Calculated properties

formula, space group, system, theory, result, measured
MgAg₂Cu, No. 139, (110) plane strained biaxially by +2.4%, r²SCAN, volume 16.4 Å³/atom, -
MoIr, No. 123, -, r²SCAN, minimum optical phonon frequency ω_min at the Γ point (imaginary modes negative) 135.9 cm-1; basal-plane ρe-ph at 300 K 7.340 μΩ cm; phonon-limited resistivity along the c axis at 300 K 7.443 μΩ cm; λ 0.383; electron mean free path at 300 K 12.42 nm, -
InGa2N2As, P3m1, +2.4% biaxial strain in the (10-10) plane, r2SCAN+SOC, mean density of states in a window of roughly ±0.2 eV centred on EF 0.094 states/eV per atom, -
ordered Mo₁.₅W₀.₅O₃, No. 146, -, r²SCAN, ω_max(Γ) of the simulation cell 723.8 cm-1; Mo₂O₃–W₂O₃ mixing energy (R3̄c endmembers as reference) -7.803 meV/atom, -
SrAu₂Al, No. 166, -, PET-MAD-S 1.6 (machine-learned potential), elastic constant C44 24.22 GPa; ν_VRH 0.303; longitudinal wave speed cL in a polycrystal 3.410 km/s; polycrystalline transverse sound velocity 1.812 km/s; Debye temperature from elastic constants 210.3 K, -
Ba2V3O9, P21, -, PET-OMat-S (machine-learned potential), volume 15.9 Å³/atom, volume 14.70 Å³/atom (diffraction)
BeCd₅Se₂Te₄, No. 156, -, TM, hole conductivity effective mass (directional harmonic mean) 0.277 m_0, -
MgHg₄Se₄Te, No. 119, -, HSE, theoretical minimum vertical band gap 0.248 eV, -
ordered Mg₀.₅Cd₀.₅O, No. 160, at a pressure of 8 GPa, r²SCAN, minimum optical phonon frequency ω_min at the Γ point (imaginary modes negative) 68.69 cm-1, -
SrCaMo₂O₈, No. 82, -, GGA-PBEsol, static dielectric constant ε0 11.3, -
Pb₄Hg₂S₃Se₃, No. 12, -, GGA-PBEsol, volume 25.2 Å³/atom, -
Na₂ThSb₂, No. 164, -, GGA-PBEsol, compression modulus 37 GPa, -
Li₂Ga₂Se₃Te, No. 5, "+2% (010) biaxial strain, out-of-plane dimension fixed", GGA-PBEsol, E_strain 4.837 meV/atom; mean in-plane stress σ∥ (positive = tensile) 1.519 GPa, -
MgZrIrTl, No. 216, -, LDA, ΔEf -0.34 eV/atom, -
epsilon-Ti2N, P42/mnm, -1.5% uniaxial strain along [110], PET-OMat-S (machine-learned potential), "E_strain 3.188 meV/atom; σ (uniaxial, tension positive) -5.414 GPa", -
Zr3NbN4, Pm-3m, -, HSE, mean density of states in a window of roughly ±0.2 eV centred on EF 0.313 states/eV per atom, -
Ba₃Zn₂P₄, No. 12, -, MACE-MPA-0 (machine-learned potential), compression modulus 48 GPa, -
Mg2LaAg, F-43m, -, optPBE-vdW, minimum optical phonon frequency ω_min at the Γ point (imaginary modes negative) 85.71 cm-1, -
Nb₃AlC, No. 221, -, PBEsol+DMFT, largest persistent d-electron local moment in the paramagnet 0.202 Bohr magnetons; largest instantaneous d-shell moment m_inst 1.732 Bohr magnetons; quasiparticle mass enhancement 1/Z 1.140, -
Al₂Se₂Te, No. 109, -4.5% uniaxial deformation along [100], PET-OMAD-S (machine-learned potential), volume 27.3 Å³/atom, -
c-Zr3N4, I-43d, +0.5% biaxial strain in the (110) plane, HSE, theoretical minimum vertical band gap 1.537 eV; E_strain 0.706 meV/atom; mean in-plane stress σ∥ (positive = tensile) 1.998 GPa, "unstrained Zr3N4 (cubic Th3P4 type, I-43d): band gap 1.6 eV (direct; spectroscopy combined with theory, soft X-ray spectroscopy)"
B2 CoFe, Pm-3m, -, LDA, volume 10.6 Å³/atom, volume 11.66 Å³/atom (diffraction)
In4Bi3SbS12, Pm, -, r²SCAN, calculated density 5.388 g/cm³; nearest-neighbor distance averaged over all atoms 2.590 Å; lattice parameter a 9.416 Å; b 3.910 Å; unit cell dimension c 13.34 Å; β angle of the conventional unit cell 90.48 deg, -
In₃SbTe₂, No. 71, at a pressure of 1.5 GPa, r²SCAN, mean density of states in a window of roughly ±0.2 eV centred on EF 0.268 states/eV per atom, -